Crystal, Symmetry, Theory, Remark, Result, experimental value
AlSiO2(AsO4), P212121, hybrid DFT (HSE06), -, calculated least direct gap 6.46 eV, -
AlGeTe, P-3m1, hybrid DFT (HSE06), -, calculated least direct gap 1.54 eV; calculated band gap with spin-orbit coupling 1.19 eV, -
ordered Mg0.25Zn0.75O, P-43m, hybrid DFT (HSE06), -, calculated least direct gap 3.06 eV, "Mg0.25Zn0.75O (alloy, P63mc): band gap 3.83 eV (film, optical absorption)"
AcWN3, R3m, DFT (r2SCAN), -, calculated least direct gap 2.24 eV; calculated band gap with spin-orbit coupling 1.09 eV, -
VCuO3, C2/m, hybrid DFT (HSE06), -, calculated least direct gap 2.18 eV; density 3.80 g/cm³; energy above competing phases 59 meV/atom, -
ordered BaHf0.5Ti0.5O3, Fm-3m, hybrid DFT (HSE06), -, calculated least direct gap 4.03 eV; calculated band gap with spin-orbit coupling 4.00 eV; density 7.34 g/cm³; energy above competing phases 5 meV/atom, "BaHf0.5Ti0.5O3 (alloy, amorphous): optical gap 4.6 eV (film, direct allowed transition fit, spectroscopic ellipsometry)"
Pd2Er2O7 pyrochlore, -, hybrid DFT (HSE06), 4f levels left out, calculated least direct gap 3.00 eV; calculated band gap with spin-orbit coupling 2.72 eV, -
Ti2Gd2O7, Fd-3m, hybrid DFT (HSE06), -, calculated least direct gap 4.49 eV, band gap 3.5 eV (cubic pyrochlore)